{"formula": "Hf4CN2", "sg": "I-4m2, no. 119", "xc": "GGA-PBE", "density of states within about 0.2 eV of the Fermi level [states/eV per atom]": 0.579}
{"formula": "Mg2Si (magnesium silicide)", "sg": "Fm-3m, no. 225", "experiment": "formation enthalpy = -63.59 kJ/mol (cubic)", "xc": "r2SCAN+SOC", "formation energy [eV per atom]": -0.2}
{"formula": "CdAl2SiO6", "sg": "P-3m1", "xc": "optB88-vdW", "electron effective mass [electron masses]": 0.41}
{"formula": "ordered Si0.5Sn0.5", "sg": "Imm2, no. 44", "case": "ε_biax = +1.2% in the (001) plane", "xc": "MACE-MPA-0 (machine-learned potential)", "volume [Å³ per atom]": 28}
{"formula": "Re2SeTe3", "sg": "P3m1", "xc": "rSCAN", "density of states within about 0.2 eV of the Fermi level [states/eV per atom]": 0.455, "spin polarisation near the Fermi level [%]": 65.01, "largest spin moment on one atom [μB]": 0.992}
{"formula": "Hf2Nb2Mo2C5", "sg": "Cm, no. 8", "case": "ε_biax = +0.8% in the (001) plane", "xc": "GGA-PBEsol", "volume [Å³ per atom]": 12}
{"formula": "MgTiInC", "sg": "P-6m2, no. 187", "xc": "GGA-PBEsol", "density of states within about 0.2 eV of the Fermi level [states/eV per atom]": 0.313}
{"formula": "VO2", "sg": "P42/mnm", "case": "on the lattice of SnO2", "experiment": "unstrained VO2 (low-temperature phase, P21/c): highest zone-centre phonon = 710 cm⁻¹ (infrared-active, E perpendicular to a_m, infrared spectroscopy)", "xc": "MACE-MPA-0 (machine-learned potential)", "remark": "without LO-TO splitting", "highest zone-center phonon [cm⁻¹]": 486}
{"formula": "ordered In0.5Al0.5P", "sg": "P-4m2, no. 115", "xc": "DFT-LDA", "volume [Å³ per atom]": 22}
{"formula": "PdCoNi2", "sg": "P-6m2", "xc": "GGA-PBE", "density of states within about 0.2 eV of the Fermi level [states/eV per atom]": 1.215, "mean Fermi velocity [10⁵ m/s]": 2.800, "spin polarisation near the Fermi level [%]": -70.44, "largest spin moment on one atom [μB]": 1.835}
{"formula": "ilmenite-type zinc metastannate", "sg": "R-3, no. 148", "xc": "PET-MAD-S 1.6 (machine-learned potential)", "volume [Å³ per atom]": 11}
{"formula": "α-cristobalite silica", "sg": "P41212, no. 92", "experiment": "bulk modulus = 16.4 GPa (α-cristobalite, 298 K, adiabatic, Voigt-Reuss-Hill average)", "xc": "BKS (force field)", "bulk modulus [GPa]": 22}
{"formula": "Na9Ga4", "sg": "Cmcm, no. 63", "case": "ε_biax = -4.5% in the (001) plane", "xc": "DFT-LDA", "density of states within about 0.4 eV of the Fermi level [states/eV per atom]": 0.445}
{"formula": "CaCo4O8", "sg": "R-3m, no. 166", "case": "under uniaxial strain of +2% in the [0001] direction, other dimensions fixed", "xc": "GGA-PBE", "remark": "doubtful: the average over energy may be far from the value at the Fermi level itself, and can even change the other way", "spin polarisation near the Fermi level [%]": -62.50}
{"formula": "HfNbCN", "sg": "P21/m, no. 11", "xc": "SevenNet-l3i5 (machine-learned potential)", "energy relative to the R3m order [meV/atom]": -3.081}
{"formula": "HfTi2SiO8", "sg": "Pmmm, no. 47", "case": "P = 2.5 GPa", "xc": "r2SCAN meta-GGA", "longest distance from Ti to its first shell of neighbours [Å]": 2.068, "change in volume [%]": -1.004}
{"formula": "Ti3Mo3Co7", "sg": "R3m, no. 160", "xc": "EAM (force field)", "bulk modulus [GPa]": 163}
{"formula": "BaSrSn2S6", "sg": "Imm2, no. 44", "xc": "r2SCAN meta-GGA", "remark": "doubtful: the gap is so narrow that the bands may be inverted", "hole mass (harmonic mean over directions) [m_e]": 0.896}
{"formula": "Hf2TiSe6", "case": "sheet, +1% in-plane uniaxial strain perpendicular to the shortest lattice vector", "xc": "GGA-PBEsol", "energy relative to the unstrained cell [meV/atom]": 0.599, "uniaxial stress, positive in tension [N/m]": 0.588}
{"formula": "VReSe4", "sg": "P-6m2, no. 187", "case": "P = 3 GPa", "xc": "rev-vdW-DF2", "density of states within about 0.2 eV of the Fermi level [states/eV per atom]": 0.906, "largest spin moment on one atom [μB]": 0.001}
{"formula": "Cs3Bi2", "sg": "C2/c", "case": "-1% uniaxial strain along [100]", "xc": "GGA-PBEsol", "longest distance from Bi to its first shell of neighbours [Å]": 2.939, "mean transverse strain [%]": 0.312}
{"formula": "TiCoCuAl", "sg": "P4mm, no. 99", "case": "ε_biax = -0.8% in the (001) plane", "xc": "GGA-PBEsol", "strain normal to the (001) plane [%]": 0.937}
{"formula": "anti-Ruddlesden-Popper Sr4P2O", "xc": "LAK", "remark": "doubtful: it includes the strain energy of another functional's geometry", "formation energy [eV per atom]": -1.7}
{"formula": "RbSnF3", "sg": "Pm-3m, no. 221", "experiment": "RbSnF3 (P21/c): volume = 20.64 Å³/atom (296 K, diffraction)", "xc": "SevenNet-l3i5 (machine-learned potential)", "volume [Å³ per atom]": 21}
{"formula": "Mg2SiO4 (magnesium orthosilicate)", "sg": "P-3m1, no. 164", "case": "under uniaxial strain of +2% in the [0001] direction, other dimensions fixed", "xc": "PBE+D3(BJ)", "hole mass (harmonic mean over directions) [m_e]": 3.572}
{"formula": "cubic barium titanate", "sg": "Pm-3m, no. 221", "case": "uniaxial [110] strain of -0.5%", "experiment": "unstrained BaTiO3 (tetragonal perovskite, P4mm): highest zone-centre phonon = 520 cm⁻¹ (powder, 300 K, Raman spectroscopy)", "xc": "rigid-ion Morse (force field)", "remark": "without LO-TO splitting", "highest zone-center phonon [cm⁻¹]": 649}
{"formula": "PbSi2CGe2", "sg": "Imm2, no. 44", "xc": "MACE-MPA-0 (machine-learned potential)", "volume [Å³ per atom]": 22}
{"formula": "ZrSnS4", "case": "sheet, both in-plane lattice constants changed by +1%", "xc": "WC", "ionization energy [eV]": 6.6}
{"formula": "cubic strontium titanate", "case": "ε_biax = +0.8% in the (001) plane", "experiment": "unstrained SrTiO3 (Pm-3m): electronic permittivity = 6.2 (square of refractive index)", "xc": "GGA-PBE", "lowest optical phonon at the zone centre (negative if imaginary) [cm⁻¹]": -176.5, "mean electronic relative permittivity": 6.380}
{"formula": "Ti2PtPdSi2", "sg": "Pmn21, no. 31", "xc": "GGA-PBE", "volume [Å³ per atom]": 15}
{"formula": "orthorhombic magnesium germanium nitride", "sg": "Pna21, no. 33", "case": "ε_biax = +1% in the (001) plane", "xc": "GGA-PBEsol", "longest distance from N to its first shell of neighbours [Å]": 2.116, "strain normal to the (001) plane [%]": -0.655}
{"formula": "CdHgSe2", "sg": "P3m1", "xc": "PBE+D3", "bulk modulus [GPa]": 49}